{"compound": "tetragonal SrCr2C2", "space_group": "I4/mmm", "system": "-1% biaxial strain in the (001) plane", "method": "HSE06", "net magnetization [μ_B/atom]": 0.97}
{"compound": "tetragonal Co2IrSi3", "space_group": "P4/mmm", "system": "on the lattice of Ru2IrSi3", "method": "HSE06", "net magnetization [μ_B/atom]": 0.46}
{"compound": "Au4MnCu", "space_group": "P2/m", "method": "HSE06", "net magnetization [μ_B/atom]": 0.77}
{"compound": "Er3InO", "space_group": "Pm-3m", "method": "r2SCAN", "net magnetization [μ_B/atom]": 1.58}
{"compound": "CsCl-type FeV", "system": "-3% biaxial strain in the (001) plane, other dimensions held", "method": "HLE17", "remark": "doubtful: the run may have ended in a false, metastable or unconverged electronic or spin state", "net magnetization [μ_B/atom]": 0.63, "experiment": "unstrained FeV (Pm-3m): saturation moment per atom 0.41 μB (saturation magnetisation)"}
{"compound": "L11 CuNi", "method": "LDA", "remark": "doubtful", "net magnetization [μ_B/atom]": 0.00}
{"compound": "CoB", "space_group": "P63/mmc", "system": "on the lattice of IrB", "method": "r2SCAN", "remark": "doubtful: the run may have ended in a false, metastable or unconverged electronic or spin state", "net magnetization [μ_B/atom]": 0.43}
{"compound": "hexagonal FeIr3", "space_group": "P63/mmc", "method": "r²SCAN+SOC", "remark": "not the ground state", "net magnetization [μ_B/atom]": 0.82}
{"compound": "orthorhombic Li3RhO4", "space_group": "Cmmm", "system": "+2% biaxial strain in the (010) plane", "method": "TASK", "net magnetization [μ_B/atom]": 0.00}
{"compound": "orthorhombic CeNiGe3", "space_group": "Fmm2", "method": "PBEsol", "net magnetization [μ_B/atom]": 0.13}
{"compound": "BaCo2F6", "space_group": "P-31m", "system": "+2.4% uniaxial strain along [11-20], other dimensions held", "method": "PBEsol+U", "net magnetization [μ_B/atom]": 0.67}
{"compound": "tetragonal Cs2MoOBr5", "space_group": "I4mm", "system": "+1.5% biaxial strain in the (001) plane", "method": "HSE06", "net magnetization [μ_B/atom]": 0.11}
{"compound": "trigonal Ir2Ni", "space_group": "P-3m1", "system": "-2% uniaxial strain along [11-20]", "method": "HSE06", "net magnetization [μ_B/atom]": 0.36}
{"compound": "monoclinic VSn3S5Se3", "space_group": "Pm", "method": "HSE06", "net magnetization [μ_B/atom]": 0.08}
{"compound": "Rb2MoH4Br2", "space_group": "I4/mmm", "method": "PBEsol", "net magnetization [μ_B/atom]": 0.22}
{"compound": "BaFe2O6", "space_group": "P-31m", "method": "r2SCAN", "remark": "not the ground state", "net magnetization [μ_B/atom]": 0.67}